[GGA-PBEsol] InF3 in R-3c: unit-cell edge length a = 5.406 Å, c-axis length = 14.48 Å, mass density = 4.670 g/cm3, mean nearest-neighbour distance = 2.080 Å, minimum interatomic distance = 2.080 Å [experiment: a = 5.419, c = 14.43 Å (VF3 type), density = 4.39 g/cm³ (hexagonal, 298 K)]
[GGA-PBE] Ge3Si in Cm, Ga substituting for Ge (site 2 of 6), 1 in 24: unit-cell edge length a = 14.94 Å, lattice constant b = 4.002 Å, c-axis length = 6.933 Å, average bond length at the dopant site (4 nearest neighbors) = 2.448 Å, ΔV/V (per-atom volumes) = 0.022 %
[r²SCAN] LaPd2Ge2 in I4/mmm, substitutional Sr impurity at the La site (Sr_La), substitution level 1/5: unit-cell edge length a = 4.392 Å, c-axis length = 10.13 Å, average bond length at the dopant site (16 nearest neighbors) = 3.361 Å, ΔV/V (per-atom volumes) = 0.372 %
[GGA-PBEsol] PtPdSi in I-4m2, substitutional Au impurity at the Pt site (Au_Pt), biaxial ε∥ = +3% on (001), doping level 1/8: unit-cell edge length a = 4.125 Å, c-axis length = 5.511 Å, average bond length at the dopant site (10 nearest neighbors) = 2.731 Å, ΔV/V (per-atom volumes) = 0.214 %
[GGA-PBEsol] HfSnMoS6, Ga substituting for Sn in a sheet, 1 in 4: unit-cell edge length a = 6.174 Å, z_max − z_min of the atomic positions = 3.215 Å, average bond length at the dopant site (6 nearest neighbors) = 2.606 Å, per-atom area change ΔA/A0 = -1.539 %
[LDA] ordered Sn0.125Ge0.875 in Pmm2, substitutional As impurity at the Sn site (As_Sn), substitution level 1/4: unit-cell edge length a = 4.045 Å, lattice constant b = 13.19 Å, c-axis length = 7.032 Å, average bond length at the dopant site (4 nearest neighbors) = 2.508 Å, ΔV/V (per-atom volumes) = -0.750 %
[PBE+D3(BJ)] ordered SnS1.5Se0.5 in P3m1: unit-cell edge length a = 3.712 Å, c-axis length = 11.72 Å
[GGA-PBEsol] B2 CuPd in Pm-3m: unit-cell edge length a = 2.963 Å, mass density = 10.85 g/cm3, mean nearest-neighbour distance = 2.566 Å, mean separation ⟨d⟩ between palladium and its 8 closest neighbors = 2.566 Å [experiment: a = 2.994 Å (CsCl type)]
[GGA-PBEsol] ordered Sn0.5Si0.5O2 in P-421m: unit-cell edge length a = 4.473 Å, c-axis length = 5.941 Å
[r²SCAN] Zr3TiO8 in I-42m, Hf substituting for Zr (8-fold site), 1 in 12: unit-cell edge length a = 5.042 Å, c-axis length = 10.45 Å, average bond length at the dopant site (8 nearest neighbors) = 2.185 Å, ΔV/V (per-atom volumes) = -0.272 %
[GGA-PBE] MoSi7C8 in R3m: unit-cell edge length a = 3.101 Å, c-axis length = 62.25 Å
[GGA-PBEsol] RuNbO4 in F222: unit-cell edge length a = 5.612 Å, lattice constant b = 5.611 Å, c-axis length = 8.948 Å, mass density = 6.081 g/cm3, mean nearest-neighbour distance = 1.992 Å, mean separation ⟨d⟩ between ruthenium and its 6 closest neighbors = 2.028 Å
[GGA-PBE] YCoGa5 in P4/mmm: unit-cell edge length a = 4.230 Å, c-axis length = 6.835 Å [experiment: a = 4.213, c = 6.793 Å (HoCoGa5-type tetragonal, single crystal, 296 K, single-crystal X-ray diffraction)]
[GGA-PBE] C15 ZrMo2 in Fd-3m, substitutional W impurity at the Zr site (W_Zr), substitution level 1/8: unit-cell edge length a = 7.578 Å, average bond length at the dopant site (16 nearest neighbors) = 3.153 Å, ΔV/V (per-atom volumes) = -1.297 %
[GGA-PBE] ordered Mg0.5Zn0.5Se in P63mc, with +1.2% equibiaxial strain parallel to (0001) in the ordered crystal's frame: unit-cell edge length a = 4.197 Å, c-axis length = 13.45 Å
[GGA-PBEsol] Cu2InGaSe4 in I-4, Ni substituting for Cu (site 1 of 2), 1 in 8: unit-cell edge length a = 5.659 Å, c-axis length = 11.36 Å, average bond length at the dopant site (4 nearest neighbors) = 2.334 Å, ΔV/V (per-atom volumes) = -0.377 %
[GGA-PBEsol] ordered Zr0.5Hf0.5N in P4/mmm: unit-cell edge length a = 3.199 Å, c-axis length = 4.519 Å, mass density = 10.69 g/cm3, mean nearest-neighbour distance = 2.259 Å, mean separation ⟨d⟩ between nitrogen and its 6 closest neighbors = 2.261 Å
[LDA] ZnSe: unit-cell edge length a = 5.578 Å, mass density = 5.524 g/cm3, mean nearest-neighbour distance = 2.415 Å, mean separation ⟨d⟩ between selenium and its 4 closest neighbors = 2.415 Å [experiment: a = 5.67 Å (298 K), density = 5.28 g/cm³ (sphalerite)]
[rev-vdW-DF2] MoSSe in P-6m2, Ta substituting for Mo (next to 6 Se), 1 in 8: unit-cell edge length a = 3.251 Å, c-axis length = 12.61 Å, average bond length at the dopant site (6 nearest neighbors) = 2.558 Å, ΔV/V (per-atom volumes) = 0.656 %
[GGA-PBEsol] Ca2AsBr in P3m1: unit-cell edge length a = 4.344 Å, c-axis length = 7.537 Å, mass density = 3.168 g/cm3, mean nearest-neighbour distance = 2.879 Å, mean separation ⟨d⟩ between bromine and its 4 closest neighbors = 3.026 Å
[GGA-PBE] TaNb2V3N6 in P-6m2, substitutional C impurity at the N site (C_N) (next to 3 Nb and 3 Ta), 16.7% C doping: unit-cell edge length a = 2.883 Å, c-axis length = 16.59 Å, average bond length at the dopant site (6 nearest neighbors) = 2.204 Å, ΔV/V (per-atom volumes) = 0.998 %
[r²SCAN] Al2O3 in R3m: unit-cell edge length a = 3.003 Å, c-axis length = 17.34 Å, mass density = 3.751 g/cm3, mean nearest-neighbour distance = 1.864 Å, minimum interatomic distance = 1.734 Å [experiment: Al2O3 (phase not stated): density = 3.98 g/cm³ (single crystal, whisker)]
[GGA-PBEsol] CoAg in R-3m: unit-cell edge length a = 2.672 Å, c-axis length = 13.34 Å
[GGA-PBEsol] rock-salt GaN: unit-cell edge length a = 4.223 Å, mass density = 7.386 g/cm3, mean nearest-neighbour distance = 2.111 Å, mean separation ⟨d⟩ between gallium and its 6 closest neighbors = 2.111 Å [experiment: GaN (P63mc): density = 6.15 g/cm³ (298 K)]